DFT results

AlZn3Pd4 (I4/mmm, No. 139) by DFT-PBEsol → lowest optical phonon frequency at Γ (imaginary shown as negative) 87.37 cm⁻¹
Zr2HfBa3As6 (C2/m, No. 12), in the unit cell of Ba3HfZr2P6 by r2SCAN+SOC → computed VBM–CBM gap 0.00 eV
Sn3Si2GeN8 (Cm, No. 8), at 2.5 gigapascals by DFT (LDA) → cell volume per atom 10.5 Å³/atom
Ba4Zn6TlSiSn8 (I-42m) by r2SCAN+SOC (remark: doubtful) → density of electronic states g(E) within roughly 0.4 eV on either side of the Fermi level 0.243 states/eV per atom
lead metasilicate (Pmmn, No. 59), in the unit cell of PbCO3 by r2SCAN+rVV10 → onset of the high-absorption region (α ≥ 10/μm) 4.237 eV, spectral reflectance at 589 nm 15.04 %, real part of the complex refractive index at 589 nm 2.267, extinction coefficient at 589 nm 0.000, real part of the complex refractive index at 193 nm 2.401, extinction coefficient at 193 nm 1.298 [lab value: unstrained PbSiO3 (monoclinic): refractive index 1.961 (at 589 nm, anisotropic crystal)]
Al3Cu2Pt3Ir (Pmm2, No. 25) by MACE-MPA-0 (machine-learned potential) → cell volume per atom 16.7 Å³/atom
AlIn2Sb3 (C2/m, No. 12) by DFT-PBEsol → cell volume per atom 25.3 Å³/atom
C14H24N2NiO15P4 (C2/c, No. 15), +2% (001) biaxial strain by DFT (LDA) → maximum site-projected spin moment 1.533 Bohr magnetons
rock-salt yttrium nitride (Fm-3m, No. 225), -0.8% (110) biaxial strain by GW (G0W0 from r2SCAN) → computed direct band gap 1.182 eV [lab value: unstrained YN (Fm-3m): smallest direct gap 1.45 eV (powder, optical absorption edge)]
tetragonal barium tungstate by TPSSh → computed direct band gap 5.870 eV
CuSr (P6_3/mmc, No. 194) by DFT-r2SCAN → density of electronic states g(E) within roughly 0.2 eV on either side of the Fermi level 0.553 states/eV per atom, shear modulus (VRH average) 12.12 GPa, Young's modulus E in the Hill approximation 31.43 GPa, elastic tensor component C11 57.81 GPa, elastic tensor component C12 24.17 GPa, elastic tensor component C13 9.52 GPa
Ge5MoRh4 (P4/mmm, No. 123) by SCAN (remark: doubtful: it includes the strain energy of another functional's geometry) → E_f -0.26 eV per atom
BaCoSn3 (I4mm) by DFT-PBEsol → E_f -0.46 eV per atom
CdLaCsS3 (Cmcm, No. 63) by CAM-B3LYP → computed direct band gap 6.554 eV
Hf2FeIr3 (Cmmm) by r2SCAN+rVV10 (remark: doubtful: it includes the strain energy of another functional's geometry) → E_f -0.77 eV per atom
SnMg2SiAs4 (I-4, No. 82), -1% (100) biaxial strain by DFT-PBEsol → CBM effective mass 0.10 m₀
GaIr2Fe4Si (P-4m2, No. 115) by HSEsol → net magnetic moment μ 1.56 μ_B/atom
AgGaSe2 (Ama2) by DFT-r2SCAN → cell volume per atom 25.2 Å³/atom [lab value: AgGaSe2 (I-42d): volume 24.42 Å³/atom (diffraction)]
CuYBaTe3 (Cmcm, No. 63) by DFT-PBEsol → computed direct band gap 0.717 eV
Cu3Pd5 (P4/mmm, No. 123), in the unit cell of Au5Cu3 by DFT-PBEsol → elastic tensor component C33 119.0 GPa, elastic tensor component C44 61.94 GPa, polycrystalline Poisson's ratio ν (Hill average) 0.338, polycrystalline P-wave velocity 3.891 km/s, polycrystalline shear wave velocity 1.924 km/s, Debye temperature derived from elastic moduli 261.2 K
ordered Ta1.5Nb0.5O5 (Cm, No. 8), +1.6% (001) biaxial strain by DFT-PBEsol → E_strain 10.57 meV atom⁻¹, direction-averaged in-plane stress σ_ip (positive for tension) 7.729 GPa
VNi2AgS4 (P-42m, No. 111), +2% (001) biaxial strain by WC → computed VBM–CBM gap 0.00 eV
SnGe4SeTe4 (I4/mmm, No. 139) by DFT-r2SCAN → cell volume per atom 26.8 Å³/atom
MoW2SiC4 (P3m1, No. 156), biaxially strained by -3% in the (0001) plane, cell otherwise fixed by DFT-HSE06 → computed VBM–CBM gap 0.00 eV
W3MoO12 (I4mm), at 9 GPa by DFT-PBEsol → computed direct band gap 0.373 eV
1T-NbS2 (P-3m1), -1.5% uniaxial strain along [0001], other dimensions held by HSE06+D3(BJ) → computed VBM–CBM gap 0.00 eV [lab value: unstrained NbS2 (phase not stated): band gap 0 eV (a metal, no gap)]
HfRu4Zn2Ge (P4/mmm) by vdW-DF2 → computed VBM–CBM gap 0.00 eV
IrLu5LaSe2 (Amm2, No. 38) by DFT-PBEsol → B_0 66 GPa
WMoLu2N6 (R3, No. 146) by mBEEF → cell volume per atom 12.2 Å³/atom
corundum-type Ti2O3 (R-3c), +3% uniaxial strain along [1-100] by SOGGA11 → density of electronic states g(E) within roughly 0.2 eV on either side of the Fermi level 0.493 states/eV per atom
lithium arsenate (P-43n, No. 218), +1.5% (001) biaxial strain by DFT-HSE06 → cell volume per atom 10.5 Å³/atom
Ni5Fe (Cmmm, No. 65), ε_[001] = +4.5%, uniaxial by DFT-PBEsol → lattice parameter a 3.427 Å, b-axis lattice constant 10.24 Å, c-axis lattice parameter 3.646 Å, density 9.067 g cm⁻³, mean nearest-neighbour distance 2.409 Å, shortest Fe–X distance (X in the first shell) 2.404 Å